{"compound": "EuMg2Ag4", "space_group": "I4/mmm, no. 139", "method": "WC", "total magnetic moment per atom [μB per atom]": 1.00}
{"compound": "Ca2NiN2", "space_group": "I4/mmm, no. 139", "system": "strained +3.6% in shear between [001] and [110]", "method": "DFT-HSE06", "total magnetic moment per atom [μB per atom]": 0.00}
{"compound": "MoMnIrGe", "space_group": "F-43m, no. 216", "system": "+2% uniaxial strain parallel to [001]", "method": "WC", "remark": "doubtful", "total magnetic moment per atom [μB per atom]": 0.53}
{"compound": "Co6Mn5Fe", "space_group": "C2/m, no. 12", "method": "DFT-PBEsol", "remark": "doubtful", "total magnetic moment per atom [μB per atom]": 0.11}
{"compound": "CrB-type manganese monoboride", "method": "DFT (LDA)", "total magnetic moment per atom [μB per atom]": 0.72, "experimental value": "saturation moment per atom = 0.77 μB (10 K, vibrating-sample magnetometry)"}
{"compound": "Pd3FePt4", "space_group": "P4/mmm, no. 123", "method": "DFT (LDA)", "total magnetic moment per atom [μB per atom]": 0.42}
{"compound": "TiFe4Ir", "space_group": "F-43m, no. 216", "system": "-2.4% uniaxial strain parallel to [001]", "method": "rVV10", "total magnetic moment per atom [μB per atom]": 1.18}
{"compound": "FeCoC", "space_group": "P2/m, no. 10", "system": "all spins aligned parallel", "method": "WC", "total magnetic moment per atom [μB per atom]": 0.58}
{"compound": "Ru5Co2Ni5", "space_group": "C2/m, no. 12", "system": "lattice fixed to that of Fe5Co2Ni5", "method": "DFT-HSE06", "total magnetic moment per atom [μB per atom]": 0.85}
{"compound": "MnPtP", "space_group": "P4/nmm", "method": "WC", "total magnetic moment per atom [μB per atom]": 0.68}
{"compound": "V4O9", "space_group": "Pnma", "system": "+1.5% uniaxial strain along [010], other dimensions held", "method": "DFT-HSE06", "total magnetic moment per atom [μB per atom]": 0.15}
{"compound": "Mg7MnO8", "space_group": "P4/mmm, no. 123", "system": "under uniaxial strain of +1% in the [110] direction, other dimensions fixed", "method": "DFT-PBEsol", "total magnetic moment per atom [μB per atom]": 0.31}
{"compound": "Ag2FeCuP2O8", "space_group": "P-4", "system": "+3% uniaxial strain along [001]", "method": "revPBE0", "remark": "doubtful: it relaxed to a cell whose proportions differ from the given one's by over 8%", "total magnetic moment per atom [μB per atom]": 0.36}
{"compound": "Cr2BiTe6", "space_group": "P-31m, no. 162", "system": "(11-20)-layered antiferromagnetic order", "method": "DFT-r2SCAN", "total magnetic moment per atom [μB per atom]": 0.00}
{"compound": "Li2GaMnSe4", "space_group": "P2/m, no. 10", "system": "ferromagnetic", "method": "DFT (LDA)", "total magnetic moment per atom [μB per atom]": 0.44}
{"compound": "IrCo2PtSi4", "space_group": "Pmmm", "method": "PBEsol+SOC", "total magnetic moment per atom [μB per atom]": 0.14}
{"compound": "Mn6RuPd", "space_group": "Pm-3, no. 200", "system": "lattice fixed to that of V6RuPd", "method": "r2SCAN+rVV10", "remark": "doubtful", "total magnetic moment per atom [μB per atom]": 2.63}
{"compound": "CrSe", "space_group": "P63/mmc", "method": "PBEsol+SOC", "total magnetic moment per atom [μB per atom]": 1.67}
{"compound": "TaCo2Al", "space_group": "Fm-3m, no. 225", "system": "(001) in-plane biaxial strain of -0.5%", "method": "DFT-r2SCAN", "total magnetic moment per atom [μB per atom]": 0.50, "experimental value": "unstrained TaCo2Al (Fm-3m): saturation moment per atom = 0.375 μB"}
{"compound": "VHf2Pt2S10", "space_group": "P-3m1", "method": "HSE06+D3(BJ)", "total magnetic moment per atom [μB per atom]": 0.00}
{"compound": "URh2Ge2", "space_group": "I4/mmm, no. 139", "method": "HISS", "total magnetic moment per atom [μB per atom]": 0.00}
{"compound": "NpFe2Si2", "space_group": "I4/mmm, no. 139", "system": "(001) in-plane biaxial strain of +4.5%", "method": "DFT-r2SCAN", "remark": "doubtful: the cell isn't fully relaxed", "total magnetic moment per atom [μB per atom]": 1.76}
{"compound": "Ni8PdAu3", "space_group": "P-6m2, no. 187", "method": "DFT-r2SCAN", "remark": "doubtful: two programs disagree under PBEsol", "total magnetic moment per atom [μB per atom]": 0.51}
{"compound": "CrInTe4", "space_group": "P2/m, no. 10", "system": "under uniaxial strain of -4.5% in the [010] direction, other dimensions fixed", "method": "DFT-HSE06", "total magnetic moment per atom [μB per atom]": 0.00}
{"compound": "Co2Cu4Al", "space_group": "C2/m, no. 12", "system": "ε_biax = -3% in the (001) plane, all other strains zero", "method": "GAM", "total magnetic moment per atom [μB per atom]": 0.36}
{"compound": "Mn2AgSnTe4", "space_group": "I-42m, no. 121", "system": "lattice fixed to that of Mn2AgSnSe4", "method": "v2-sregTM", "total magnetic moment per atom [μB per atom]": 0.00}
{"compound": "TaRhCoPt", "space_group": "Pmmm, no. 47", "method": "DFT-r2SCAN", "total magnetic moment per atom [μB per atom]": 0.23}
{"compound": "Mn4Fe3Pd", "space_group": "Fmmm", "method": "DFT-r2SCAN", "total magnetic moment per atom [μB per atom]": 2.64}
{"compound": "NbCr2MnO8", "space_group": "Cm, no. 8", "method": "DFT-PBEsol", "total magnetic moment per atom [μB per atom]": 0.67}
{"compound": "TiMnFe4", "space_group": "F-43m", "method": "DFT-r2SCAN", "remark": "doubtful", "total magnetic moment per atom [μB per atom]": 1.90}
{"compound": "GdSn3", "space_group": "P4/mmm, no. 123", "system": "-1.5% uniaxial strain parallel to [110]", "method": "LDA (VWN)", "total magnetic moment per atom [μB per atom]": 0.00}
{"compound": "Nb2Mn3Mo", "space_group": "R-3m, no. 166", "method": "r2SCAN+rVV10", "remark": "doubtful", "total magnetic moment per atom [μB per atom]": 0.84}